[r²SCAN+rVV10 with HSE06 band edges] zirconium disulfide/zirconium diselenide heterobilayer (remark: this method failed a lab check: barrier for holes): valence band step from ZrS2 to ZrSe2 = 0.990 eV
[r²SCAN+rVV10] zinc oxide (11-20) deposited on copper aluminum disulfide (101): work of separation = 1.22 J/m^2, minimum atom–atom distance between film and substrate = 1.73 Å, interfacial dipole energy = -0.805 eV
[r²SCAN+rVV10] 1L MoSSe (Se side down) in contact with titanium(10-11) (remark: the sheet didn't stay whole): work of separation without relaxation = 2.57 J/m^2, interlayer distance = 1.92 Å, contact work function = 4.05 eV, vacuum level shift on adding the 2D layer = 1.16 eV
[r²SCAN+rVV10 with HSE06 band edges] P63/mmc YCuO2(10-10) on C2/c SrSiO3(11-1): valence band step from SrSiO3 to YCuO2 = 2.75 eV, conduction band step from SrSiO3 to YCuO2 = 0.217 eV
[r²SCAN+rVV10 with HSE06 band edges] monoclinic alumina(100)/boron suboxide (10-11): valence band step from B6O to Al2O3 = -3.20 eV, conduction band step from B6O to Al2O3 = 0.632 eV
[r²SCAN+rVV10] vanadium aluminum carbide (0001) deposited on zinc fluoride (100), coincidence cell 2 (remark: this method failed a lab check: work of separation): work of separation = 2.45 J/m^2
[r²SCAN+rVV10 with HSE06 band edges] sodium chloride (100)/cubic lanthanum aluminate (110): valence band step from LaAlO3 to NaCl = -0.922 eV, conduction band step from LaAlO3 to NaCl = 0.895 eV
[r²SCAN+rVV10] beryllium oxide (10-10) deposited on lithium bromide (100): work of separation = 0.342 J/m^2, minimum atom–atom distance between film and substrate = 2.02 Å, interfacial dipole energy = -0.563 eV
[r²SCAN+rVV10 with HSE06 band edges] lithium sulfide (111)/cubic hafnium oxide (111): valence band step from HfO2 to Li2S = 2.29 eV, conduction band step from HfO2 to Li2S = 1.18 eV
[PBEsol] Ir4BeZn2Ga [P4/mmm]: ΔE_f = -0.30 eV atom⁻¹
[r²SCAN with HSE06 band edges] silver/Cd2SeTe(110) (remark: this method failed a lab check: a barrier's change between two contacts on one III–V crystal; this method failed a lab check: a barrier's change between two nitrides or other such compounds on Si or Ge): Schottky barrier height for electrons = 0.0789 eV, Schottky barrier height for holes = 1.02 eV
[r²SCAN+rVV10 with HSE06 band edges] P4/mbm KAlF4(001) on P4/mbm RbAlF4(001): valence band step from RbAlF4 to KAlF4 = 0.104 eV, conduction band step from RbAlF4 to KAlF4 = 0.143 eV
[DD-RSH-CAM with spin-orbit coupling] Ba2YTaO6 [I4/m]: computed bandgap energy = 6.26 eV; vs measured: Ba2YTaO6 (Fm-3m): band gap 4.6 eV (powder, diffuse reflectance)
[HSE06 with spin–orbit coupling] Ga0.375Al0.625N/aluminum nitride on a (10−10) Ga0.375Al0.625N substrate (remark: this method failed a lab check: barrier for holes): valence band step from AlN to Ga0.375Al0.625N = 0.370 eV
[r²SCAN+rVV10] Al5C3N(0001) deposited on Ca2AsI(0001): work of separation = 0.187 J/m^2, minimum atom–atom distance between film and substrate = 3.25 Å, interfacial dipole energy = 0.190 eV
[r²SCAN] cesium scandium niobium oxide (Cs3ScNb2O8) [P-3m1, #164]: net spin moment = 0.00 μB/atom